crystal; space group; system; experiment; theory; calculated band gap E_g [eV]
chromium tetraboride; #71; under biaxial strain of +1.6% in the (001) plane; -; DFT-HSE06; 0.00
CuInSn; P42/mmc; on the lattice of AuInSn; -; DFT-HSE06; 0.00
Li2In2TeSe3; C2; -; -; B1WC; 2.33
wurtzite magnesium telluride; -; sheared by +3% between the [112̄0] and [0001] axes; unstrained MgTe (β, wurtzite, P63mc): band gap = 3.49 eV (direct); mTASK; 5.24
CsAcSe2; P63/mmc; -; -; DFT-r2SCAN; 2.87
Cd₄Hg₂S₃Se₂Te; #8; -; -; HISS; 1.06
Hg₂PtZn₃; #123; -; -; DFT-HSE06; 0.00
SiGeS2Se2; Imma; -; -; SOGGA; 1.11
La4O; Pm-3m; -1.6% biaxial strain in the (110) plane; -; HISS; 0.00
Nb₂Ta₂V; #2; -; -; DFT-HSE06; 0.00
BAlAs2; Pmm2; +1.5% biaxial strain in the (001) plane; -; SCAN+rVV10; 0.47
tetragonal rutile tin(IV) oxide; -; -; band gap = 3.59 eV (rutile, direct forbidden); WC; 0.93
BiCs₂Li₄Sb; #25; -; -; HSEsol+SOC; 0.93
Cs2Li4Br5Cl; I-42m; +3.6% shear strain between [100] and [001]; -; PBEsol+D3(BJ); 4.47
GeO₄Ti; #119; under biaxial strain of -1.2% in the (110) plane; -; DFT-HSE06; 4.11
Ca₂HfP₃SbZr; #6; at a pressure of 2 GPa; -; r2SCAN+rVV10; 0.00
MgZnO2; Pmmn; at 12 GPa; MgZnO2 (alloy, P63mc): band gap = 4.5 eV (film); DFT-HSE06; 4.63
SrBr2; P42/mnm; on the lattice of CaBr2; -; DFT-HSE06; 6.04
K₂SSnTe₂; #156; -; -; DFT-HSE06; 0.00
Au₃Cu; #25; -; Au3Cu (ordered L1_2, Pm-3m): band gap = 0 eV (metallic, no gap); DFT-r2SCAN; 0.00
AlSbSe₃; #12; -; -; rVV10; 0.84
ditantalum pentoxide; #59; -3% axial strain in the [010] direction; Ta2O5 (phase not stated): band gap = 4.0 eV (n-type); GW (G0W0@r2SCAN); 4.07
Ca₃Ge₄Sr; #8; +1% axial strain in the [100] direction; -; DFT-HSE06; 0.00
Ba₂CaGeTe₄; #10; -; -; ωB97X; 6.45